First-principles data

formula & space group & case & measured & functional & result \\
\hline
SiGe$_{5}$N$_{8}$ & Pm & - & - & r²SCAN & calculated E$_{g}$ 2.93 eV \\
TiGeN$_{2}$O & Cc & +0.75% shear deformation between [001] and [100] & - & GW (G0W0@PBE) & calculated E$_{g}$^dir 4.476 eV \\
Mo$_{3}$WSSe$_{7}$ & - & freestanding sheet, isotropic in-plane strain of +2% & - & GFN1-xTB (tight binding) & calculated E$_{g}$^dir 1.253 eV \\
AlGa$_{2}$N$_{3}$ & P6$_{3}$mc & +3.38% shear deformation between [0001] and [11$\bar{2}$0] & - & RPBE & CBM effective mass 0.22 m₀ \\
Sr$_{2}$NaCBr & P4mm & - & - & PET-MAD-S 1.6 (machine-learned potential) & polycrystalline shear modulus in the Voigt-Reuss-Hill approximation 13.90 GPa; E$_{VRH}$ 34.04 GPa; elastic stiffness c11 62.85 GPa; elastic stiffness c12 17.06 GPa; elastic stiffness c13 1.25 GPa; elastic stiffness c33 34.36 GPa \\
ZrTiTaN3 & P3m1 & - & - & GGA-PBEsol & volume per atom 10.5 A^3/atom \\
Mo$_{3}$Ta$_{2}$CN$_{4}$ & P3m1 & - & - & GGA-PBE & density of states N(E) averaged over approximately E$_{F}$ ± 0.2 eV 0.435 states/eV per atom \\
CuO & P42/mmc & +1% biaxial strain in the (001) plane & unstrained CuO (C2/c): volume 10.13 Å³/atom (diffraction) & revPBE & volume per atom 11.8 A^3/atom \\